First-principles data

compound & space group & system & theory & remark & result & experiment \\
\hline
Mg₅ZnO₆ & P-6m2 & external pressure of 2 GPa & DFT-PBEsol & - & calculated smallest direct gap 2.876 eV & - \\
BaSrMn₂Sn₂Sb₂ & Amm2 & - & HISS & - & magnetic moment 1.14 μB/atom & - \\
HfPd & Pmma & - & PET-OMAD-S (machine-learned potential) & doubtful: it relaxed to a cell whose proportions differ from the given one's by over 8% & formation energy -0.64 eV/atom & HfPd (Cmcm): formation enthalpy -134.8 kJ/mol (high-temperature mixing calorimetry at 1400 K) \\
AsScSeTe₂ & R-3m & - & DFT-HSE06 & - & calculated smallest direct gap 0.689 eV & - \\
ordered CdS₀.₅Se₀.₅ & I-42d & - & SCAN & doubtful: it includes the strain energy of another functional's geometry & formation energy -0.75 eV/atom & - \\
Ca₂Au₄ZnGaIn₂ & C222 & - & SOGGA & - & density of states within about 0.2 eV of the Fermi level 0.458 states/eV per atom & - \\
tin(II) bromide & C2/m & external pressure of 4 GPa & r2SCAN+rVV10 & - & longest distance from Sn to its first shell of neighbours 2.963 Å; change in volume -11.76 % & - \\
BaNiCl₆ & R-3m & - & PBEsol+DMFT & - & largest lasting moment of a d shell in the paramagnet 0.020 μB; largest instantaneous moment of a d shell 1.169 μB & - \\
ordered Al₀.₅In₁.₅S₃ & Cm & - & WC & - & electron effective mass 0.30 m_e & - \\
Mo₂TiTe₆ & R-3 & constrained to the Hf₂TiTe₆ lattice & r2SCAN+rVV10 & - & mean distance to the nearest neighbour 2.802 Å; mean distance from the Mo site to its 6 nearest neighbours 2.803 Å & - \\
Hf₃Ru₂Fe & P4/mmm & - & r2SCAN+rVV10 & - & density of states within about 0.2 eV of the Fermi level 0.267 states/eV per atom; spin polarisation near the Fermi level 24.10 %; largest spin moment on one atom 1.065 μB & - \\
Ti₂ZrC₃ & Immm & - & rMS-RPBEl & - & formation energy -0.86 eV/atom & - \\
HfRuCoGa & F-43m & - & DFT-r2SCAN & - & density of states within about 0.2 eV of the Fermi level 0.109 states/eV per atom & - \\
Cs₂Li₄Br₃Cl₃ & I222 & - & MS0 & - & calculated band gap 5.92 eV & - \\
RbCuO2 & Cmcm & - & WC & - & volume 19.5 Å³/atom & volume 19.50 Å³/atom (diffraction) \\
zinc silicate & Cmmm & - & DFT-PBEsol & without LO-TO splitting & highest zone-center phonon 848 cm-1 & - \\